RbKMnCl5 in P4/mmm, No. 123
functional: r²SCAN+U
mean atomic volume: 29.9 Å3/atom

RbLiZrF6 in Cmcm
functional: hybrid DFT (HSE06)
theoretical bandgap: 8.92 eV

MnAl2O4 spinel in Fd-3m, transition: Néel
functional: PBE force theorem, Monte Carlo
AFM transition temperature T_N from force-theorem Jij: 92 K
experimental value: Néel temperature 40 K (by polarised neutron diffraction, on a polycrystal)

Mn3V2O8 in C2/m, No. 12
functional: DFT (r2SCAN)
highest magnetic moment on any atom: 4.03 Bohr magnetons
magnetic polarization J: 1.27 T
energy change from FM to the most stable non-FM ordering: 11 meV per magnetic atom
experimental value: Mn3V2O8 (Cmce): ordered moment 3.9 μB (for Mn, 3.04 K, neutron powder diffraction)

Zn3AsI3 in Pm, No. 6
functional: r²SCAN+rVV10
mean atomic volume: 30.4 Å3/atom

PaRu2OsB in P4/mmm
functional: DFT (r2SCAN)
ΔHf: -0.56 eV/atom

La3Cd2Al7 in R-3m, No. 166
functional: DFT (r2SCAN)
crystal density: 5.24 g/cm^3
cohesive energy Ec: 3.68 eV/atom
density of states at the Fermi level: 0.29 per eV per atom

Rb2CrI4 in Cmce, No. 64, double counting: following, kelvin: 600
functional: PBEsol+DMFT at 600 K, paramagnetic
maximum persistent local magnetic moment along one axis in the paramagnetic state (DMFT): 4.1 Bohr magnetons
maximum DMFT instantaneous local moment √⟨m_z²⟩: 4.15 Bohr magnetons

V5F18 in C2/m, No. 12
functional: r²SCAN+U
crystal density: 2.46 g/cm^3
energy relative to competing phases: 23 meV atom⁻¹

Cs2BiInBr6 in I4/m, No. 87
functional: DFT (r2SCAN)
mean atomic volume: 40.9 Å3/atom

MnF2 in Fm-3m
functional: DFT-PBE
mean atomic volume: 11.9 Å3/atom
experimental value: MnF2 (P42/mnm): volume 13.11 Å³/atom (diffraction)

Mg3O(CN2)2 in R3m
functional: hybrid DFT (HSE06)
theoretical lowest direct bandgap: 4.11 eV

Tl2Zr(BO3)2 in R-3, No. 148, treated as non-magnetic
functional: r²SCAN+rVV10
theoretical lowest direct bandgap: 3.95 eV

Cs2GeI2Br2 in I4/mmm, No. 139
functional: r²SCAN+rVV10
net magnetic moment μ: 0.00 Bohr magnetons per atom

CrN in P63/mmc, no spin
functional: DFT-PBE
incompressibility: 351 GPa
experimental value: CrN (Pnma): bulk modulus 262 GPa (powder, 295 K, synchrotron XRD in a diamond-anvil cell)

Co2NiPd in I-4, No. 82
functional: DFT (r2SCAN)
crystal density: 9.87 g/cm^3
energy relative to competing phases: 78 meV atom⁻¹
cohesive energy Ec: 4.50 eV/atom
density of states at the Fermi level: 0.92 per eV per atom

TiCuBe in Imma, No. 74
functional: DFT (r2SCAN)
highest magnetic moment on any atom: 0.98 Bohr magnetons
magnetic polarization J: 0.45 T
magnitude of the spin polarisation of the Fermi-level density of states: 11 %
energy change from FM to the most stable non-FM ordering: 60 meV per magnetic atom

Rb2S2 in Immm
functional: HSEsol
ΔHf: -1.02 eV/atom

Ag8Te5Se3 in P1
functional: DFT-PBE
ΔHf: -0.04 eV/atom

NbNi7Te3 in Cmcm, No. 63
functional: r²SCAN+rVV10
mean atomic volume: 16.6 Å3/atom

ThNi2Al in R-3m, No. 166
functional: DFT (r2SCAN)
theoretical bandgap: 0.00 eV

LiInSiTe4 in I-4, No. 82
functional: DFT (r2SCAN)
crystal density: 4.57 g/cm^3
energy relative to competing phases: 12 meV atom⁻¹
cohesive energy Ec: 3.01 eV/atom

Li2GdGaSe4 in I-42m, No. 121
functional: r²SCAN+rVV10
theoretical bandgap: 1.34 eV

L10 CoPt
functional: r²SCAN+rVV10
crystal density: 15.98 g/cm^3
cohesive energy Ec: 5.69 eV/atom
density of states at the Fermi level: 0.693 per eV per atom
experimental value: CoPt (phase not stated): density 15.7 g/cm³ (X-ray density)